Simulation summary

Task: estimate the LAK result for AgCo$_{2}$BO$_{4}$ (space group I-42m, No. 121) (remark: not the ground state).
Answer: maximum site-projected spin moment 2.640 μB

Q: What does HISS give for HfV3S3Se5 (space group Pm) (on the lattice of HfPt3S3Se5)?
A: The maximum site-projected spin moment is 1.830 μB.

Task: estimate the HSE06 hybrid DFT result for GaPV$_{2}$O$_{8}$ (space group C2/m, No. 12).
Answer: maximum site-projected spin moment 0.749 μB

Task: estimate the r2SCAN+rVV10 result for Ca$_{2}$FeO$_{3}$ (space group P-3m1, No. 164).
Answer: maximum site-projected spin moment 3.612 μB

Task: estimate the rev-vdW-DF2 result for FeCl4 (space group Cmmm).
Answer: maximum site-projected spin moment 1.705 μB

Q: What does PBEsol+SOC give for Cd$_{2}$MnS$_{3}$ (space group P6$_{3}$mc, No. 186) (+3% equibiaxial strain in (11-20)) (remark: not the ground state)?
A: The maximum site-projected spin moment is 4.353 μB and the max. abs. orbital moment on a single atom is 0.002 μB.

Q: What does DFT-LDA give for MnScAlS2Se2 (space group P1)?
A: The maximum site-projected spin moment is 4.466 μB.

Q: What does MS0 give for RbOsF6 (space group R-3) (on the lattice of KOsF6)?
A: The maximum site-projected spin moment is 2.258 μB.

Task: estimate the r2SCAN meta-GGA result for RbVF$_{3}$ (space group Pm-3m, No. 221).
Answer: maximum site-projected spin moment 2.422 μB

Q: What does MS0 give for NiRhF$_{6}$ (space group R-3, No. 148) (-1.2% equibiaxial strain in (0001))?
A: The maximum site-projected spin moment is 1.794 μB.

Task: estimate the HSE12 result for VFeF$_{6}$ (space group R-3, No. 148) (+2% (0001) biaxial strain, out-of-plane dimension fixed).
Answer: maximum site-projected spin moment 4.314 μB

Q: What does HSE03 give for SrNi (space group P63/mmc) (on the lattice of BaNi)?
A: The maximum site-projected spin moment is 0.943 μB.

Task: estimate the optB88-vdW result for K$_{2}$CoF$_{2}$Br$_{2}$ (space group C2/m, No. 12) (-1% equibiaxial strain in (001)) (remark: doubtful: the run may have ended in a false, metastable or unconverged electronic or spin state).
Answer: maximum site-projected spin moment 2.540 μB

Task: estimate the r2SCAN meta-GGA result for V$_{2}$SiO$_{5}$ (space group I4$_{1}$/amd, No. 141) (-3% axial strain in the [001] direction).
Answer: maximum site-projected spin moment 1.674 μB, energy relative to the unstrained structure 5.996 meV atom⁻¹ and uniaxial stress (+ tensile, − compressive) -5.675 GPa

Q: What does AM05 give for rhombohedral BiFeO$_{3}$ (space group R3c, No. 161) (-1% equibiaxial strain in (10-10))?
A: The maximum site-projected spin moment is 3.628 μB.
When unstrained BiFeO3 (rhombohedrally distorted perovskite, R3c) is measured, the ordered moment is 4.11 μB (single crystal, for Fe).

Q: What does HSE06 hybrid DFT give for GdCuO$_{2}$ (space group P6$_{3}$/mmc, No. 194) (-2% equibiaxial strain in (0001))?
A: The maximum site-projected spin moment is 6.930 μB, the energy relative to the unstrained structure is 8.110 meV atom⁻¹ and the mean in-plane normal stress in the tension-positive convention is -4.128 GPa.